hexagonal MnNiGe (P63/mmc); r2SCAN meta-GGA; volume per atom: 13.1 A^3/atom
(210) V-phase Sc₂AlSi₂ surface; r2SCAN meta-GGA; work function φ: 4.36 eV
La₁₀Sn₃Bi₃ (P6̄2m); r2SCAN+rVV10; shear modulus G: 29 GPa; Young's modulus: 72 GPa
La₃AgSiSe₇ (P6₃); r2SCAN+rVV10; calculated band gap E_g: 1.89 eV
BaHgO2 (R-3m); r2SCAN meta-GGA; ionisation energy of a hydrogen-like donor: 212.2 meV; effective Bohr radius of a hydrogenic donor: 4.7 Å; effective static dielectric constant seen by a point charge: 7.9
beta-Ta (P42/mnm); DFT (PBEsol); bulk modulus B: 207 GPa [observed: Ta (Im-3m): bulk modulus 200 GPa]
Zr₂BN (Cmcm), interstitial Cd atom (Cdᵢ); r2SCAN meta-GGA (remark: with one B atom pushed out of its site); excess volume of the cell with one added Cd atom over the pristine cell: 25.9 Å^3
Y3Ni6Ge5 (Immm); r2SCAN meta-GGA; volume per atom: 15.5 A^3/atom
MgZn₃S₄ (P4̄3m); r2SCAN+rVV10; volume per atom: 20.1 A^3/atom
orthorhombic PbZrO₃, neutral vacancy on the O sublattice (V_O); r2SCAN meta-GGA; vacancy-induced change in total magnetic moment: 0.00 μB
Sc₂InN (P6₃/mmc), interstitial F atom (Fᵢ); DFT (PBEsol); E_bind (single F interstitial): 3.48 eV; excess volume of the cell with one added F atom over the pristine cell: 10.4 Å^3; net spin moment change of the simulation cell after inserting one fluorine atom: 0.00 μB
Sc₄NiIr₃ (I4/mmm); r2SCAN meta-GGA; bulk modulus B: 161 GPa
Y35ScMo6O72 (P1); r2SCAN meta-GGA; calculated band gap E_g: 2.63 eV
Ag₂MgGeTe₄ (I4̄2m); evGW0; calculated band gap E_g: 0.97 eV
Hf2ON2 (P1); r2SCAN+rVV10; volume per atom: 12.6 A^3/atom
SrRhPtSn2 (P4/nmm), (102) surface; r2SCAN meta-GGA; surface formation energy: 1.03 J/m²
GeSeS (P2₁/c); r2SCAN+D4; density: 3.89 g cm⁻³; formation energy ΔE_cp relative to the most competing phases: 6 meV atom⁻¹ [observed: GeSeS (β): density 3.6 g/cm³ (phase obtained by shock compression)]
Ni₄Ge₃Si (P2₁/m); r2SCAN meta-GGA; magnetic moment per atom: 0.00 μB per atom
(0001) TlLuS₂ surface (R3̄m); r2SCAN meta-GGA; surface formation energy: 0.18 J/m²
(112) CePt₃B surface (P4mm); r2SCAN meta-GGA; surface formation energy: 1.42 J/m²
ZnGaPS (R3m); r2SCAN, of the electrons alone, at long wavelengths; optical index n: 2.690; optical birefringence: 0.060
AgCr(SO₄)₂ (C2/m); r2SCAN meta-GGA; magnetic moment per atom: 0.00 μB per atom
(112̄) Zr₂Cu surface (C2/m); r2SCAN meta-GGA; work function φ: 4.00 eV
CuGaSeS (I2₁2₁2₁), As incorporated on the S sublattice (As_S); the study of a defect (r2SCAN, against HSE06's band edges); E_form (mid-gap Fermi level, growth conditions favoring the defect): 0.55 eV